First-principles data

When cubic CdMnCr4S8 (F-43m, no. 216) is calculated with HSE06, the calculated band gap is 1.97 eV.
When F at an interstitial site in pyrochlore scandium disilicate is calculated with the study of a defect in DD-RSH-CAM (with r2SCAN's lattice and size correction), the defect's donor level by DD-RSH-CAM, below the conduction-band bottom is 4.36 eV, the defect's acceptor level by DD-RSH-CAM, above the valence-band top is 2.86 eV and the defect's deepest level by DD-RSH-CAM, from the nearer band edge is 2.86 eV.
We ran the study of adsorption in HSE06+D4 (starting from r2SCAN's structures) on orthorhombic YMoB4(041) (Pbam, no. 55) and found that its adsorption energy of O by HSE06+D4 is -1.87 eV, its adsorption energy of S by HSE06+D4 is -2.84 eV and its adsorption energy of O less that of S by HSE06+D4 is 0.968 eV.
We ran r²SCAN on monoclinic Pd4AuB(100) (C2/m, no. 12) and found that its surface energy is 1.48 J/m².
We ran r²SCAN on tetragonal TaNb4Ni4P4 (I4/m, no. 87) and found that its elongation of the equilibrium shape is 1.07, its flatness of the equilibrium shape is 1, its share of the equilibrium shape on its main form of face is 26 %, its mean surface energy of the equilibrium shape is 2.19 J/m², its formation energy of a 5 nm particle is -0.691 eV per atom and its sphericity of the equilibrium shape is 0.96.
When hexagonal BaCu (P63/mmc, no. 194) is calculated with optB86b-vdW, the magnetic moment is 0.00 μB per atom.
When monoclinic GdAg3Br6 (C2, no. 5) is calculated with HSE06, the calculated band gap is 3.30 eV.
We ran r2SCAN+U on orthorhombic Ca2CrO4 (Pbca, no. 61) and found that its magnetic moment is 0.00 μB per atom.
When SrCu2Al3 (P6/mmm) is calculated with r2SCAN+rVV10, the shear modulus is 63 GPa and the Young's modulus is 152 GPa.
When half-Heusler MgAuSn(211) (F-43m, no. 216) is calculated with r²SCAN, the surface energy is 0.96 J/m².
We ran r²SCAN on hexagonal Y3Co8Sn4 (P63mc, no. 186) and found that its shear modulus is 48 GPa and its Young's modulus is 126 GPa.
We ran r2SCAN+rVV10 on monoclinic Hg8Cd3IrTe8S4 (Cm, no. 8) and found that its formation energy is -0.20 eV per atom.
We ran r²SCAN on Ca3Ru2O7 (I4/mmm) and found that its shear modulus is 76 GPa and its Young's modulus is 197 GPa.
We ran r2SCAN+rVV10 on SrSiO3 (P-1) and found that its volume is 13.9 Å³ per atom. Experimentally, SrSiO3 (C2/c) has a volume of 14.92 Å³/atom (293 K, diffraction).
When rhombohedral calcium cyanamide (CaCN2) (R-3m, no. 166) is calculated with HSE06, the calculated band gap is 4.86 eV.
When orthorhombic CoRuO4(100) (Cmmm, no. 65) is calculated with r²SCAN, the work function is 6.50 eV.